Calculated properties

M'-lutetium tantalate, (100) plane strained biaxially by +1.2% | DFT-PBEsol | calculated E_gap: 4.09 eV
Ba2SrZr3O9 (P3m1) | rigid-ion Morse (force field) (remark: doubtful) | elastic stiffness constant C44: 126.7 GPa | Poisson's ratio (Hill): 0.261 | longitudinal sound velocity vl (polycrystalline): 7.337 km/s | transverse elastic wave velocity in the polycrystal: 4.171 km/s | θD from elastic constants: 564.3 K
MgZn4Se5 (I-4m2) | DFT (LDA) | volume: 22.4 A^3/atom
In4BrCl3 (Cm) | DFT-PBEsol | bulk elastic modulus: 22 GPa
CsRhTe2 (R-3m) | DFT-PBEsol | volume: 29.8 A^3/atom
GeSi7 (Cm) | PET-OMat-S (machine-learned potential) | volume: 20.8 A^3/atom
ZnHg3Te4 (P-43m) | r²SCAN50 | volume: 32.5 A^3/atom
VPdAl2 (P4/mmm) | DFT-PBEsol | volume: 14.0 A^3/atom
Ti2Pt2NiCuAl2 (P-4m2), at 5 GPa | DFT-PBEsol | wavenumber of the lowest-lying optical phonon at the Brillouin zone centre (negative if imaginary): 24.97 cm-1
CrAg8 (I4/mmm) | DFT-PBEsol | wavenumber of the lowest-lying optical phonon at the Brillouin zone centre (negative if imaginary): 94.81 cm-1
Rb2CrBr4 (I4/mmm) | DFT-HSE06 | formation energy per atom: -1.62 eV/atom
BaAg2PtAu (I4mm) | MACE-MPA-0 (machine-learned potential) | elastic stiffness constant C44: 20.22 GPa | Poisson's ratio (Hill): 0.358 | longitudinal sound velocity vl (polycrystalline): 2.859 km/s | transverse elastic wave velocity in the polycrystal: 1.343 km/s | θD from elastic constants: 155.5 K
TiPtNi2 (Cmcm) | DFT-PBEsol | formation energy per atom: -0.68 eV/atom
RbKLiAs (P21/m) | DD-PBE0 | calculated E_gap: 1.59 eV
HfZrCrMo3 (R3m) | DFT-PBEsol | DOS near EF (about ±0.2 eV): 0.580 states/eV per atom
MnRhF6 (R-3), lattice parameters set to CoRhF6 values | DFT-r2SCAN | calculated E_gap: 0.00 eV
CaSiPAs (I212121) | r²SCANh | calculated minimum direct band gap: 2.265 eV
Sm3CoSn (Pm-3m) | DFT-r2SCAN (remark: doubtful) | formation energy per atom: -0.27 eV/atom
Cu2AlBSe4 (I-4), +3% [001] uniaxial strain, lateral dimensions fixed | DFT-HSE06 (remark: without LO-TO splitting) | highest optical phonon frequency at Γ: 547 cm-1
rock-salt zirconium carbide (Fm-3m) | CHGNet 0.3.0 (machine-learned potential) (remark: without LO-TO splitting) | highest optical phonon frequency at Γ: 349 cm-1 [experimental value: zone-centre TO phonon 13 THz (zone-centre optical mode, TO and LO not distinguished)]
CaRuAl2 (P4/mmm) | DFT-r2SCAN | volume: 18.1 A^3/atom
ZnCdSe2 (P-4m2) | DFT (LDA) (remark: doubtful: it includes the strain energy of another functional's geometry) | ΔH_mix relative to ZnSe (F-43m) and CdSe (F-43m): 12.83 meV/atom
Co2In3 (P-3m1) | PET-OMat-S (machine-learned potential) | formation energy per atom: 0.06 eV/atom
K3SeH (Pm-3m) | mBEEF | volume: 28.1 A^3/atom
In2Ag2SnSb (P4mm) | MACE-MPA-0 (machine-learned potential) | elastic stiffness constant C11: 57.23 GPa | elastic stiffness constant C12: 35.27 GPa | elastic stiffness constant C13: 39.89 GPa | elastic stiffness constant C33: 57.84 GPa | elastic stiffness constant C44: 0.06 GPa
wurtzite MgTe (P63mc) | DFT-HSE06 | calculated E_gap: 3.30 eV [experimental value: band gap 3.49 eV (β, wurtzite, direct)]
YCu3B2 (P6/mmm) | DFT-PBEsol | wavenumber of the lowest-lying optical phonon at the Brillouin zone centre (negative if imaginary): 144.5 cm-1
CuPt4 (I4/m) | DFT-PBEsol | DOS near EF (about ±0.2 eV): 1.262 states/eV per atom
FrRb3Br4 (Cmmm) | DFT-HSE06 | unit cell dimension a: 10.08 Å | b: 14.23 Å | length of lattice vector c: 5.025 Å | crystallographic density Dx: 3.681 g/cc | ⟨dNN⟩: 3.512 Å
lead dioxide (PbO2) (I41/amd), (100) plane strained biaxially by +1.5% | PET-MAD-S 1.6 (machine-learned potential) (remark: without LO-TO splitting) | highest optical phonon frequency at Γ: 644 cm-1 [experimental value: unstrained PbO2 (P42/mnm): highest zone-centre phonon 653 cm⁻¹ (Raman)]
In4N2PSb (P3m1), (0001) plane strained biaxially by -3% | DFT-PBEsol (remark: doubtful) | strain energy: 13.38 meV/atom
Ca4Pd4ZnHg (C2/m) | DFT-PBEsol | wavenumber of the lowest-lying optical phonon at the Brillouin zone centre (negative if imaginary): 44.96 cm-1